Within r²SCAN+D4, SrCu<sub>2</sub>Se<sub>2</sub> (#139) (lattice fixed to that of SrCu<sub>2</sub>S<sub>2</sub>) is found to have a calculated minimum direct band gap of 0.989 eV.
Within HISS, wurtzite beryllium sulphide is found to have a calculated minimum direct band gap of 6.811 eV.
Within vdW-DF-cx, Al<sub>7</sub>P<sub>2</sub>As<sub>4</sub>Sb (#160) is found to have a calculated minimum direct band gap of 0.894 eV.
Within M08-HX, Ga<sub>4</sub>Te<sub>3</sub>Se (#156) (at 3 GPa) is found to have a calculated minimum direct band gap of 3.509 eV.
Within RS-DDH, β-trilithium antimonide (applied [110]–[001] shear of +3.6%) is found to have a calculated minimum direct band gap of 2.858 eV. When Li3Sb (Fm-3m) is measured, the smallest direct gap is 3.1 eV (film, optical).
Within DD-r²SCANH, Rb2LiRhBr6 (P-3m1) (+3% uniaxial strain along [11-20]) is found to have a calculated minimum direct band gap of 4.373 eV.
InAl<sub>2</sub>P<sub>3</sub> (#119) (lattice fixed to that of InAl<sub>2</sub>As<sub>3</sub>) was studied in DD-r²SCANH, where its calculated minimum direct band gap equals 2.382 eV.
Na<sub>2</sub>Li<sub>2</sub>Cd<sub>2</sub>Se<sub>3</sub>S (#5) was studied in r²SCAN+D3(BJ), where its calculated minimum direct band gap equals 1.659 eV.